DFT results

PBEsol predicts that La2AlSi2 (lanthanum aluminum silicide) (No. 71) has a volume of 22.7 Å³/atom. Measurements on unstrained InN (P63mc) find a volume of 15.39 Å³/atom (diffraction). PET-OMat-S (machine-learned potential) gives indium mononitride (under biaxial strain of +0.75% in the (0001) plane) a volume of 16.2 Å³/atom. PET-OMat-S (machine-learned potential) predicts that Sc4GeAsTe2 (No. 10) has a volume of 23.3 Å³/atom. PET-OMat-S (machine-learned potential) gives the Pt-Ni compound PtNi7 (No. 65) a volume of 11.5 Å³/atom. PBEsol predicts that Al3SiCP2N (P1) has a volume of 14.8 Å³/atom. PBEsol gives ScZrTaO6 (P42nm) a volume of 12.1 Å³/atom. HSE06+D3(BJ) predicts that C8H9N3O2Se2 (No. 2) has a volume of 10.7 Å³/atom. PBEsol predicts that Hf2ZrTiN4 (Pmmm) has a volume of 11.0 Å³/atom. rev-vdW-DF2 gives CuSiS2Se (No. 12) (under biaxial strain of +3.6% in the (001) plane) a volume of 21.4 Å³/atom. PBEsol gives Hf11Ru (Immm) a volume of 20.8 Å³/atom. r2SCAN+D3(BJ) gives V3Te2Se4 (No. 8) a volume of 21.3 Å³/atom. r2SCAN gives the Y-Co-Hg compound Y5CoHg4 (No. 123) (at 0.5 GPa) a volume of 24.1 Å³/atom.